[DFT-PBE] ordered Zr₀.₅Ti₀.₅O₂ [P2/c]: calculated Eg = 2.71 eV [experimental value: Zr0.5Ti0.5O2 (alloy, Pbcn): band gap = 3.65 eV (diffuse reflectance at room temperature)]
[PBE+D3] wurtzite GaAs [P6₃mc], (112̄0) slab, thickness t = 8.0 Å: calculated Eg = 1.41 eV [experimental value: bulk GaAs (phase not stated): band gap = 1.42 eV (crystalline material)]
[PBE+D4] GaAlAsBi [R3m], (11-20) surface, 8.4 Å film: calculated Eg = 0.67 eV
[DFT-PBE] TaGeSi [Fdd2], (010) slab, thickness t = 4.4 Å: calculated Eg = 0.00 eV [experimental value: bulk TaGeSi (phase not stated): band gap = 0 eV (metallic, no gap)]
[PBE0@PBE] K₂NaNb₃S₉ [P3m1]: calculated Eg = 2.07 eV
[HSE06@PBE] ordered AlAs₀.₇₅Sb₀.₂₅ [Cm], (010) slab, thickness t = 6.2 Å: calculated Eg = 0.86 eV
[DFT-r2SCAN] BaSrCaMoO6 [F-43m]: calculated Eg = 2.47 eV
[HSE06@PBE] w-BN [P63mc], (11-20) surface, 7.6 Å film: calculated Eg = 5.46 eV [experimental value: bulk BN (hexagonal, P63/mmc): band gap = 6.4 eV (approximate)]